Calculated properties

Q: What does PBEsol give for orthorhombic Ag1 Au3 Pd4 Ti4 (Imm2)?
A: The volume is 15.6 Å³ per atom.

Q: What does r2SCAN+D3(BJ) give for Ta4Te7S (Pm)?
A: The volume is 25.9 Å³ per atom.

Task: estimate the MACE-MPA-0 (machine-learned potential) result for tetragonal Cr7 Pt1 (I4/mmm).
Answer: volume 12.5 Å³ per atom

Q: What does PET-OMAD-S+D3(BJ) (machine-learned potential) give for triclinic C7H9NO2Se (P1) (+2.4% uniaxial strain along [001])?
A: The volume is 9.6 Å³ per atom.

Q: What does PET-OMat-S+D3(BJ) (machine-learned potential) give for trigonal Al2 Mg1 O6 Sn1 (P-3m1) (at 3 GPa)?
A: The volume is 10.9 Å³ per atom.

Q: What does vdW-DF2 give for Fe2CoPd (I4/mmm)?
A: The volume is 13.6 Å³ per atom.

Q: What does HSE06 give for CdZn4Se3Te2 (Cm) (+1.6% biaxial strain in the (001) plane)?
A: The volume is 26.9 Å³ per atom.

Q: What does BEEF-vdW give for Hf2IrRhCo2Ga2 (P-4m2)?
A: The volume is 15.0 Å³ per atom.

Q: What does PBEsol give for tetragonal Fe1 Ni3 Pd1 Ti3 (P4mm)?
A: The volume is 12.9 Å³ per atom.

Q: What does r2SCAN give for tetragonal As2 Ba1 Mg1 O1 Sr2 (I4mm)?
A: The volume is 26.8 Å³ per atom.

Task: estimate the PET-OMAD-S (machine-learned potential) result for orthorhombic La1 N2 O1 Ta1 (Fmmm) (+1% biaxial strain in the (100) plane).
Answer: volume 13.2 Å³ per atom

Q: What does HSE06 give for Y4Al5Zn (Amm2) (-0.5% uniaxial strain along [100])?
A: The volume is 22.3 Å³ per atom.

Q: What does LDA give for rhombohedral sulfur (S) (R-3m) (at 1.5 GPa)?
A: The volume is 18.6 Å³ per atom.
Measurements on S (Fddd) at ambient pressure find a volume of 25.76 Å³/atom (298 K, diffraction).

Task: estimate the PBEsol result for tetragonal Nd1 Sb1 Sc1 (I4/mmm).
Answer: volume 26.7 Å³ per atom

Task: estimate the r2SCAN result for trigonal Ag4 Au5 Sb1 (P3m1) (at 16 GPa).
Answer: volume 18.2 Å³ per atom

Q: What does PBEsol give for tetragonal Co1 Ta2 (I4/mcm) (-2% biaxial strain in the (110) plane)?
A: The volume is 14.8 Å³ per atom.
In experiments on unstrained Co1 Ta2 (I4/mcm), the volume is 15.49 Å³/atom (diffraction).